DFT results

crystal & symmetry & system & theory & remark & result & observed \\
\hline
La2HfZrPt2 intermetallic & C2/c & neutral Ne interstitial (Ne_i), 24 atoms per supercell & r2SCAN+SOC & - & average DOS within approximately ±0.4 eV of the Fermi level 0.787 states/eV per atom & - \\
MnFeGa12 intermetallic & Amm2 & Al-on-Ga substitution (Al_Ga) (next to 1 Fe and 10 Ga), 1 in every 24 substituted & DFT (PBEsol) & doubtful: the cells may differ in a second way, such as a distortion that only some of them made, so their differences needn't come from the stated change & energy of substitution -0.20 eV & - \\
YZnSn2 & P4/nmm & (100) surface, 8.6 Å film & r2SCAN meta-GGA & - & average DOS within approximately ±0.2 eV of the Fermi level 0.396 states/eV per atom & - \\
cubic Mg2Si & - & - & SevenNet-l3i5 (machine-learned potential) & - & atomic volume 21.4 Å³/atom & volume 21.22 Å³/atom (diffraction) \\
Ag4Tl4S6TeSe & P1 & - & PET-MAD-S 1.6 (machine-learned potential) & - & B0 48 GPa & - \\
PdCuAg6 intermetallic & Fmmm & - & r2SCAN meta-GGA & - & atomic volume 16.3 Å³/atom & - \\
Co4Pd5PtNi2 & P1 & - & EAM (force field) & - & isotropic aggregate VS 2.285 km s⁻¹; θD from the mean sound velocity 324.9 K & - \\
MgCd2Te3 (magnesium cadmium telluride) & Cc & (010) facet, 13.7 Å slab & HSE06 hybrid DFT & - & average distance from each atom to its closest neighbor 2.780 angstrom; vertical distance between the film's topmost and bottommost nuclei 11.99 angstrom; min. internuclear distance 2.738 angstrom & - \\
Mg2Ga2Al3 intermetallic & C2/m & (100) facet, 9.4 Å slab & DFT-LDA & - & E_vac − EF 4.08 eV & - \\
NbCrSi (niobium chromium silicide) & P-62m & (10-10) facet, 22.8 Å slab & r2SCAN meta-GGA & - & theoretical electronic band gap 0.00 eV & - \\
InGa3Te3Se & P3m1 & Bi-on-Se substitution (Bi_Se), 1 in every 4 substituted & CAM-B3LYP & doubtful & net magnetic moment of the simulation cell (spin only) 0.500 Bohr magnetons; maximum atom-resolved spin moment 0.172 Bohr magnetons & - \\
HfNi2Si2 (hafnium nickel silicide) & I4/mmm & Cu-on-Ni substitution (Cu_Ni), dopant: Cu, 10% & r2SCAN-L & - & average DOS within approximately ±0.4 eV of the Fermi level 0.493 states/eV per atom & - \\
Mg4HfAg5 & P4/mmm & - & r2SCAN meta-GGA & - & atomic volume 18.3 Å³/atom & - \\
Si3CSn2 & Cm & neutral C vacancy (V_C), 36 atoms per supercell & r2SCAN meta-GGA & - & average DOS within approximately ±0.4 eV of the Fermi level 0.139 states/eV per atom & - \\
Ag2Al2Se3Te & C2 & Sb-on-Te substitution (Sb_Te), 1 in every 4 substituted & mBJ & - & net magnetic moment of the simulation cell (spin only) 1 Bohr magnetons; maximum atom-resolved spin moment 0.270 Bohr magnetons & - \\
VTaO4 & C2/m & neutral Ta-on-V antisite, 36-atom cell & HSE06 hybrid DFT & - & theoretical widest band gap in the vicinity of the Fermi level 0.735 eV; theoretical energy gap between occupied and unoccupied states 0.562 eV; net magnetic moment of the simulation cell (spin only) 12 Bohr magnetons; maximum atom-resolved spin moment 2.033 Bohr magnetons & - \\
PdTe (palladium telluride) & R3m & neutral Te vacancy (V_Te), 30 atoms per supercell & r2SCAN meta-GGA & - & average outward relaxation of the first-neighbor shell around the defect 0.050 angstrom; max. displacement of host atoms 0.124 angstrom & - \\
CrHfCN & P3m1 & neutral Hf vacancy (V_Hf) (next to 6 N), relative to the pure elements, supercell of 48 atoms & SevenNet-0 (machine-learned potential) & - & formation energy 4.41 eV & - \\
AgAuCuSn & P21/m & (100) surface, 10.2 Å film & BLYP & doubtful & average DOS within approximately ±0.2 eV of the Fermi level 0.405 states/eV per atom & - \\
Cu2Sn3Pb intermetallic & Pn-3m & - & r2SCAN+SOC & doubtful & average DOS within approximately ±0.4 eV of the Fermi level 0.508 states/eV per atom; alloy formation enthalpy from the Fm-3m parent compounds CuSn2 and CuPb2 18.95 meV atom⁻¹ & - \\
Y3Au4Si4 (yttrium gold silicide) & Immm & Ag-on-Au substitution (Ag_Au) (3-fold site), dopant: Ag, 12.5% & r2SCAN+SOC & - & average DOS within approximately ±0.4 eV of the Fermi level 0.344 states/eV per atom & - \\
Nb6SnS8 & P-3 & P substituting for S (6-fold site), 1 in 16 & DFT-LDA & - & average DOS within approximately ±0.4 eV of the Fermi level 0.401 states/eV per atom & - \\
Mg5Zn & R32 & Al substituting for Zn, 1 in 8 & SCAN+rVV10 & - & average DOS within approximately ±0.4 eV of the Fermi level 0.325 states/eV per atom & - \\
Au2Ga2Sn & P63/mmc & (0001) surface, 12.8 Å film & r2SCAN meta-GGA & - & E_vac − EF 4.23 eV & - \\